Calculated properties

Mn2Cu7P3 [P-3c1] was studied in DFT (PBE), where its atomic volume equals 12.7 A^3/atom.

In experiments on ZrCl4 (P2/c), the volume is 27.82 Å³/atom (diffraction). ZrCl4 [C2/c] was studied in PBE+D3(BJ) (remark: doubtful), where its atomic volume equals 27.6 A^3/atom.

Within SevenNet-0 (machine-learned potential), Ga7CCl12 [R-3] (at 2 GPa) is found to have an atomic volume of 22.6 A^3/atom.

Experimentally, PbTe (rock salt, Fm-3m) has a band gap of 0.32 eV (300 K). PbTe [Cmcm] was studied in GW (G₀W₀@PBE), where its calculated E_g equals 0.84 eV.